With DFT (r2SCAN), we obtain for an Al_Ge center in orthorhombic Cu2ZnGeS2Te2 [Fmm2] (sublattice concentration 1/4) a lattice constant a of 7.785 Å, a b lattice parameter of 8.107 Å, a cell length c of 11.44 Å, an average distance from the impurity site to the 4 nearest atoms of 2.440 Å and a change in average atomic volume of -0.373 %.
Calculations on Fe substituting for Pt (5-fold site) in CaPt2GaSi [Cmme] (1 in 12) with DFT (r2SCAN) yield a lattice constant a of 5.865 Å, a b lattice parameter of 5.936 Å, a cell length c of 10.28 Å, an average distance from the impurity site to the 5 nearest atoms of 2.460 Å and a change in average atomic volume of -0.383 %.
Calculations on monoclinic Mg3HfTi2N6 [C2/m] with DFT (r2SCAN) yield a lattice constant a of 5.313 Å, a b lattice parameter of 9.208 Å, a cell length c of 5.325 Å, a ρ_calc of 5.827 g/cm³, a mean NN distance of 2.126 Å and a ∠(a, c) of the conventional cell of 109.4 °.
Calculations on tetragonal zinc cobaltite [I41/amd] with DFT (PBEsol) yield a lattice constant a of 5.688 Å and a cell length c of 8.043 Å.
With DFT (r2SCAN), we obtain for a Ni_V center in tetragonal scheelite bismuth vanadium tetraoxide (sublattice concentration 1/4) a lattice constant a of 5.102 Å, a cell length c of 11.54 Å, an average distance from the impurity site to the 4 nearest atoms of 1.758 Å and a change in average atomic volume of -1.472 %.
With DFT (r2SCAN), we obtain for tetragonal Rh2In2Sn [P4/mbm] a lattice constant a of 7.030 Å, a cell length c of 3.778 Å, a ρ_calc of 9.858 g/cm³, a mean NN distance of 2.695 Å and a shortest interatomic distance of 2.669 Å.
With r²SCAN+D3(BJ), we obtain for a Nb_Sb center (site 2 of 4) in rhombohedral Sb8Te3 [R-3m] (x_Nb = 12.5%) a lattice constant a of 3.996 Å, a cell length c of 68.80 Å, an average distance from the impurity site to the 3 nearest atoms of 2.819 Å and a change in average atomic volume of -8.385 %.
With DFT (r2SCAN), we obtain for a Si_Ga center (site 2 of 3) in monoclinic ordered Ga0.625Al0.375Sb [Cm] (x_Si = 10%) a lattice constant a of 15.03 Å, a b lattice parameter of 8.759 Å, a cell length c of 7.516 Å, an average distance from the impurity site to the 4 nearest atoms of 2.646 Å and a change in average atomic volume of 0.435 %.
Calculations on Y substituting for Dy in DyNi2P2 [I4/mmm] (1 in 5) with DFT (PBEsol) yield a lattice constant a of 3.807 Å, a cell length c of 9.381 Å, an average distance from the impurity site to the 16 nearest atoms of 2.972 Å and a change in average atomic volume of 0.269 %.
Calculations on monoclinic BaSr2S3 [C2/c] with hybrid DFT (HSE06) yield a lattice constant a of 7.557 Å, a b lattice parameter of 13.09 Å, a cell length c of 7.540 Å, a ρ_calc of 3.860 g/cm³, a mean NN distance of 3.031 Å and a ∠(a, c) of the conventional cell of 109.4 °.
With DFT (r2SCAN), we obtain for a Br_Te center (next to 4 Hg) in tetragonal ordered Cd0.2Hg0.8Te [I-4] (x_Br = 20%) a lattice constant a of 10.51 Å, a cell length c of 6.650 Å, an average distance from the impurity site to the 4 nearest atoms of 3.043 Å and a change in average atomic volume of 3.498 %.
Calculations on a Mo_Si center in C54-titanium disilicide (sublattice concentration 1/24) with DFT (r2SCAN) yield a lattice constant a of 4.787 Å, a b lattice parameter of 8.225 Å, a cell length c of 8.594 Å, an average distance from the impurity site to the 10 nearest atoms of 2.685 Å and a change in average atomic volume of 1.023 %.
Calculations on orthorhombic potassium metatantalate [Cmmm] with DFT (r2SCAN) yield a lattice constant a of 5.832 Å, a b lattice parameter of 11.63 Å and a cell length c of 3.943 Å.
With DFT (r2SCAN), we obtain for cubic Fe3Ge [Pm-3n] a lattice constant a of 4.627 Å.
Calculations on an Ag_Hg center in stannite Cu2HgSiTe4 [I-42m] (sublattice concentration 1/5) with DFT (r2SCAN) yield a lattice constant a of 6.137 Å, a cell length c of 11.81 Å, an average distance from the impurity site to the 4 nearest atoms of 2.777 Å and a change in average atomic volume of -0.686 %.
Calculations on Sn substituting for As (site 2 of 4) in Ga6AlAs4Sb3 [P1] (1 in 8) with DFT (r2SCAN) yield a lattice constant a of 4.146 Å, a b lattice parameter of 7.233 Å, a cell length c of 12.59 Å, an average distance from the impurity site to the 4 nearest atoms of 2.601 Å and a change in average atomic volume of 1.728 %.
With DFT (r2SCAN), we obtain for CoGa2 [Cmcm] a lattice constant a of 3.718 Å, a b lattice parameter of 12.57 Å, a cell length c of 10.36 Å, a ρ_calc of 8.168 g/cm³, a mean NN distance of 2.434 Å and a shortest interatomic distance of 2.351 Å.
Calculations on 2Ha-tantalum(IV) selenide with r²SCAN+D3(BJ) yield a lattice constant a of 3.447 Å and a cell length c of 12.97 Å. Experiment gives it a = 3.43, c = 12.71 Å (diffraction).
With DFT (r2SCAN), we obtain for trigonal Pt6NbAl8 [P-31m] (dopants on mutually distant sites) a lattice constant a of 7.418 Å, a cell length c of 10.35 Å and a closest separation of the Nb atom pair of 5.175 Å.
With DFT (r2SCAN), we obtain for a Ti_V center in palmierite-type barium orthovanadate (sublattice concentration 1/4) a lattice constant a of 5.820 Å, a cell length c of 21.42 Å, an average distance from the impurity site to the 4 nearest atoms of 1.805 Å and a change in average atomic volume of 1.404 %.
Calculations on a sheet of ZrSn4S10 with DFT (r2SCAN) yield a lattice constant a of 3.672 Å, a b lattice parameter of 16.08 Å and a thickness between the outermost atoms of 3.001 Å.
With DFT (r2SCAN), we obtain for a Pt_Cr center in monoclinic potassium chromite [C2/m] (sublattice concentration 1/8) a lattice constant a of 5.309 Å, a b lattice parameter of 3.102 Å, a cell length c of 6.199 Å, an average distance from the impurity site to the 6 nearest atoms of 2.168 Å and a change in average atomic volume of 1.968 %.
With DFT (r2SCAN), we obtain for tetragonal ordered Rb1.5K0.5S [P-4m2] a lattice constant a of 5.435 Å and a cell length c of 7.685 Å.
Calculations on an In_Si center in orthorhombic Ta5B2Si [Fmmm] (sublattice concentration 1/4) with DFT (r2SCAN) yield a lattice constant a of 8.849 Å, a b lattice parameter of 8.847 Å, a cell length c of 11.63 Å, an average distance from the impurity site to the 10 nearest atoms of 2.778 Å and a change in average atomic volume of 1.998 %.
Calculations on orthorhombic V5Cr [Cmmm] with DFT (r2SCAN) yield a lattice constant a of 4.050 Å, a b lattice parameter of 12.89 Å and a cell length c of 2.965 Å.
With DFT (r2SCAN), we obtain for Pd substituting for Pt (next to 10 Pt and 2 W) in WPt8 [I4/mmm] (1 in 24) a lattice constant a of 8.379 Å, a cell length c of 3.909 Å, an average distance from the impurity site to the 12 nearest atoms of 2.771 Å and a change in average atomic volume of -0.159 %.
Calculations on tetragonal Ag4Si [P-421c] with DFT (PBEsol) yield a lattice constant a of 5.414 Å, a cell length c of 5.707 Å, a ρ_calc of 9.124 g/cm³, a mean NN distance of 2.513 Å and a shortest interatomic distance of 2.513 Å.
With DFT (r2SCAN), we obtain for a B_C center in hexagonal MoMnGaC [P63mc] (sublattice concentration 1/8) a lattice constant a of 3.002 Å, a cell length c of 12.69 Å, an average distance from the impurity site to the 6 nearest atoms of 2.095 Å and a change in average atomic volume of 0.776 %.
With DFT (r2SCAN), we obtain for a Rh_Ti center in α-titanium (sublattice concentration 1/36) a lattice constant a of 2.926 Å, a cell length c of 4.623 Å, an average distance from the impurity site to the 12 nearest atoms of 2.869 Å and a change in average atomic volume of -0.951 %.
With DFT (r2SCAN), we obtain for monoclinic ordered Hg0.25Zn0.75S0.75Te0.25 [Cm] a lattice constant a of 15.05 Å, a b lattice parameter of 3.991 Å and a cell length c of 6.930 Å.
Calculations on a N_O center (site 2 of 3) in orthorhombic CaMg3O4 [Pmmm] (sublattice concentration 1/16) with DFT (r2SCAN) yield a lattice constant a of 3.075 Å, a b lattice parameter of 4.449 Å, a cell length c of 6.210 Å, an average distance from the impurity site to the 6 nearest atoms of 2.204 Å and a change in average atomic volume of 0.983 %.
Calculations on Se substituting for Be in BeO [P42/mnm] (6.25% Se) with hybrid DFT (HSE06) yield a lattice constant a of 4.748 Å, a cell length c of 2.710 Å, an average distance from the impurity site to the 4 nearest atoms of 2.116 Å and a change in average atomic volume of 7.690 %.